First-principles data

Crystal	Space group	Method	Result	observed
RbLi2Au2Sb2	R-3m	r2SCAN+rVV10	imaginary part of the interband dielectric function at 0.5 eV 9.9; imaginary part of the interband dielectric function at 0.75 eV 8.9; imaginary part of the interband dielectric function at 1 eV 11; imaginary part of the interband dielectric function at 1.25 eV 7.5; imaginary part of the interband dielectric function at 1.5 eV 11; imaginary part of the interband dielectric function at 2 eV 7.9	-
MoSCl	F-43m, No. 216	r2SCAN with spin–orbit coupling	spin-splitting energy ΔE (VB) 99 meV; spin splitting Δ_CB 0.00 meV	-
La2NiGa7	P4mm	r2SCAN	La 5d PDOS per atom integrated over occupied states 2.2; band center ε_5d − E_F of occupied La states -2.61 eV; La 4f PDOS per atom integrated over occupied states 0.2; band center ε_4f − E_F of occupied La states -1.62 eV; Ni 3d PDOS per atom integrated over occupied states 8.9; band center ε_3d − E_F of occupied Ni states -1.91 eV	-
C₁₈H₁₈S₄	P2₁/c, No. 14	r2SCAN+rVV10	valence-band separation E_v1 − E_v2 0.00 eV	-
MnScWO₆	P4₂nm, No. 102	r2SCAN+U shifted to the HSE06 gap	direct absorption onset at α = 1 μm⁻¹ 2.82 eV; theoretical offset of the absorption onset above the band gap 0.03 eV; direct absorption onset at α = 10 μm⁻¹ 2.92 eV; α at 589 nm (direct transitions only) 0.00 per μm; ideal solar cell efficiency for a 0.5 μm thick absorber with direct absorption only 4.2 %	-
VCoNi	Cmcm, No. 63	r2SCAN	V/N 11.3 Å3/atom	-
SnGeSe₃	P-31m, No. 162	r2SCAN+rVV10	minimum germanium–selenium bond distance d_min 2.36 Å; minimum tin–selenium bond distance d_min 2.89 Å	-
Ca₅Cu₂Cd	I4/mcm, No. 140	r2SCAN	N_3d(E_F) of Ca in states/(eV·Ca atom) 0.55; N_3d(E_F) of Cu in states/(eV·Cu atom) 0.045; N_4d(E_F) of Cd in states/(eV·Cd atom) 0.006	-
LaHfBi3	Pbcm	r2SCAN+rVV10	La 5d PDOS per atom integrated over occupied states 2.1; La 4f PDOS per atom integrated over occupied states 0.2; band center ε_4f − E_F of occupied La states -1.48 eV; Hf 5d PDOS per atom integrated over occupied states 3.0; band center ε_5d − E_F of occupied Hf states -2.03 eV; Bi 6s PDOS per atom integrated over occupied states 1.7	-
K₂MnHf₂Te₆	C2/m, No. 12	r2SCAN+rVV10	theoretical direct gap E_g^dir 0.81 eV; bandgap calculated with spin–orbit coupling (SOC) 0.49 eV	-
Zn₂VIO₇	Pc, No. 7	r2SCAN shifted to the HSE06 gap	direct absorption onset at α = 1 μm⁻¹ 4.26 eV; theoretical offset of the absorption onset above the band gap 0.02 eV; direct absorption onset at α = 10 μm⁻¹ 4.62 eV; α at 589 nm (direct transitions only) 0.00 per μm; ideal solar cell efficiency for a 0.5 μm thick absorber with direct absorption only 0.0 %	-
Zn₂Mn(AsO₄)₂	P-1, No. 2	HSE06	maximum absolute local magnetic moment on Mn (atomic-sphere integration) 4.15 μ_B	-
Fe(N₂H₄)(PO₄)	Pccn, No. 56	r2SCAN	V/N 8.8 Å3/atom	volume 8.72 Å³/atom (293 K, diffraction)
Ba₂FeOsO₆	R-3m, No. 166	r2SCAN+U	V/N 13.7 Å3/atom	-
Pb₄VSb₃O₁₃	Cm, No. 8	r2SCAN+U	E_above_hull 0.0 meV per atom; ρ 8.31 g/cm³; ΔH_f (incl. SOC) -1.661 eV per atom	-
Cs₃KCd₂Sn₂	Pm, No. 6	r2SCAN	Cs 5p PDOS per atom integrated over occupied states 6.0; mean energy of the filled cesium 5p states measured from the valence band edge -10.05 eV; K 3p PDOS per atom integrated over occupied states 6.0; mean energy of the filled potassium 3p states measured from the valence band edge -15.54 eV; Cd 4d PDOS per atom integrated over occupied states 10; mean energy of the filled cadmium 4d states measured from the valence band edge -8.78 eV	-
Hf3CoB7	Cmcm	r2SCAN	density of electronic states at ε_F 0.26 per eV per atom	-
ZrRu₄Sn₃	I4/mmm, No. 139	r2SCAN	imaginary part of the interband dielectric function at 0.5 eV 32; imaginary part of the interband dielectric function at 0.75 eV 23; imaginary part of the interband dielectric function at 1 eV 16; imaginary part of the interband dielectric function at 1.25 eV 14; imaginary part of the interband dielectric function at 1.5 eV 17; imaginary part of the interband dielectric function at 2 eV 17	-
NbPd15Sn4	P4/mmm	r2SCAN	C_abs/V of a small sphere in water (400–700 nm) 12 μm²/μm³; C_abs/V of a small sphere in water (700–1350 nm) 2.6 μm²/μm³	-
Sc2Co5Zn5	Pmmm	r2SCAN	mean atoms-in-molecules (AIM) basin volume for Sc 11.8 Å^3; mean atoms-in-molecules (AIM) basin volume for Co 14.9 Å^3; mean atoms-in-molecules (AIM) basin volume for Zn 14.4 Å^3	-
LaHO	P4/nmm	r2SCAN	average Bader charge of La 2.05 e; average Bader charge of O -1.38 e; average Bader charge of H -0.67 e	-
CrON	C2/m, No. 12	r2SCAN	max. atomic-sphere spin moment m_s 1.70 μ_B	-
RaSc₂F₈	C2/m, No. 12	r2SCAN	effective mass of holes at 26° to the ab-plane normal 7.6 m0; m_h* along b 17 m0; effective mass of holes at an angle of 4° to [10−1] 19 m0	-
Ti5Nb2Au	I4/mmm	r2SCAN	absolute local spin moment on Nb including SOC 0.33 μ_B	-